Calculated properties

We ran HSE06@PBE on ClNOs2P2 in No. 7 and found that its computed band gap is 0.8 eV. When AlBN2 in Cm is calculated with LDA, the computed band gap is 2.1 eV. When alpha-AlNaO2 is calculated with HSE06, the computed band gap is 6.8 eV. When the (11-20) surface of α-LiGaO2 in R-3m (5.8 Å film) is calculated with WC, the computed band gap is 2.6 eV. As measured, bulk LiGaO2 (orthorhombic, Pna21) has a band gap of 5.6 eV. We ran PBE on a (100)-oriented surface of CoGe2Mo in No. 4 (film thickness 14.5 Å) and found that its computed band gap is 0.0 eV. When a two-dimensional (2D) nanosheet of PtS2Se2Sn in No. 10 (2-layer-thick film) is calculated with HSE06@PBE, the computed band gap is 1.6 eV. When HgMgO6Si2 in No. 146 is calculated with HSE06@PBE, the computed band gap is 3.8 eV. We ran HSE06 on a (001)-oriented surface of rock salt PbSe in No. 225 (film thickness 12.4 Å) and found that its computed band gap is 1.5 eV. In the lab, bulk PbSe (Fm-3m) shows a band gap of 0.28 eV (300 K, direct). We ran r2SCAN on NbV in No. 221 and found that its computed band gap is 0.0 eV. When chalcopyrite AlCuS2 in No. 122 is calculated with PBE, the computed band gap is 1.7 eV. Experiment gives AlCuS2 (I-42d) a band gap of 3.5 eV (optical absorption and thermoreflectance). When a (0001)-oriented surface of Na3As-type Na3P (film thickness 8.8 Å) is calculated with HSE06@PBE (remark: doubtful: the k-mesh, or the interpolation on it, may be too coarse), the computed band gap is 1.1 eV. When LaNbO8Si2 in No. 119 is calculated with HSE06@PBE, the computed band gap is 4.4 eV. We ran HSE06@PBE on SnCdSSe in R3m and found that its computed band gap is 0.8 eV. We ran HSEsol on a (001)-oriented surface of rock salt SnTe (film thickness 15.7 Å) and found that its computed band gap is 0.5 eV. When bulk SnTe (NaCl type, Fm-3m) is measured, the band gap is 0.18 eV (300 K). We ran HSE06+D3(BJ) on the (001) surface of WMo2Si6 in C222 (6.6 Å film) and found that its computed band gap is 0.0 eV. When a (001)-oriented surface of B1 BrCs (film thickness 10.8 Å) is calculated with LDA, the computed band gap is 4.5 eV. In the lab, bulk BrCs (Pm-3m) shows a band gap of 7.3 eV. We ran HSE06 on GaO4P in No. 82 and found that its computed band gap is 6.8 eV. As measured, GaO4P (P3121) has a band gap of 7.1 eV. We ran PBEsol on a two-dimensional (2D) nanosheet of Ge2Sc2Se5 in No. 164 (2-layer-thick film) and found that its computed band gap is 0.8 eV. When a (010)-oriented surface of HfO4Zr in No. 7 (film thickness 5.0 Å) is calculated with HSE06@PBE, the computed band gap is 5.3 eV. We ran r2SCAN+SOC on a (001) slab of Au2Pd (roughly 12 Å in thickness, outermost Au sites occupied by Cu) and found that its computed band gap is 0.0 eV. When a (110)-oriented surface of rock salt AlN (film thickness 17.2 Å) is calculated with PBE+D4, the computed band gap is 1.3 eV. Experimentally, bulk AlN (wurtzite, P63mc) has a band gap of 6.23 eV (direct). When a (010)-oriented surface of GeLaPt2Si in No. 25 (film thickness 15.1 Å) is calculated with r2SCAN, the computed band gap is 0.0 eV. We ran GW (G₀W₀@PBE) on Al2AsGa2P3 in No. 25 and found that its computed band gap is 2.0 eV. When a (11-20)-oriented surface of Se2Te3Zn5 in No. 160 (film thickness 6.4 Å) is calculated with WC, the computed band gap is 2.0 eV. When CdP2Sn chalcopyrite is calculated with WC, the computed band gap is 0.3 eV. When CdP2Sn (I-42d) is measured, the band gap is 1.14 eV. When a (001)-oriented surface of FNZr in No. 14 (film thickness 5.3 Å) is calculated with HSE06@PBE, the computed band gap is 2.3 eV. We ran PBE on a (001)-oriented surface of AgZr2 in No. 139 (film thickness 6.0 Å) and found that its computed band gap is 0.0 eV. We ran HSE06 on a two-dimensional (2D) nanosheet of Sb2SnTe4 in No. 166 (1L) and found that its computed band gap is 0.9 eV. When a (110)-oriented surface of β-O7Si2Y2 (film thickness 16.3 Å) is calculated with PBE, the computed band gap is 4.3 eV. We ran LDA on GePdPtSi in No. 26 and found that its computed band gap is 0.0 eV. When Na4S5Se in No. 8 is calculated with HSE03, the computed band gap is 1.8 eV. We ran MS2 on BiClSe in No. 62 and found that its computed band gap is 1.7 eV.